First-principles data

compound & symmetry & case & method & volume [Å³ per atom] & experiment \\
\hline
W$_2$Ca$_3$As$_6$ & I4/mmm & - & r2SCAN & 24.7 & - \\
RbSbO$_2$ & C2/c & - & SevenNet-0 (machine-learned potential) & 22.4 & - \\
FrCs$_{3}$I$_{4}$ & Cmmm & - & HSE06 & 60.6 & - \\
Au$_2$BaSiO$_3$Se & P1 & - & PBEsol & 19.1 & - \\
Si$_5$C & P3m1 & - & MACE-MPA-0 (machine-learned potential) & 17.0 & - \\
CuMgKS$_2$ & P2/c & at a pressure of 1.5 GPa & PET-OMAD-S (machine-learned potential) & 21.6 & - \\
K$_2$RbBr$_3$ & P$\bar{3}$m1 & - & mBEEF & 38.6 & - \\
Fe$_5$Mn & F$\bar{4}$3m & at a pressure of 5 GPa & r2SCAN & 11.9 & - \\
IrMo & P$\bar{6}$m2 & - & r2SCAN & 14.7 & IrMo (Pmma): volume 14.64 Å³/atom (diffraction) \\
In3AlAs4 & Amm2 & - & PBEsol & 26.7 & - \\
AuPt$_3$ & Cmmm & - & optB88-vdW & 16.4 & - \\
SnSi$_7$ & Pmm2 & at a pressure of 1.5 GPa & LAK & 21.7 & - \\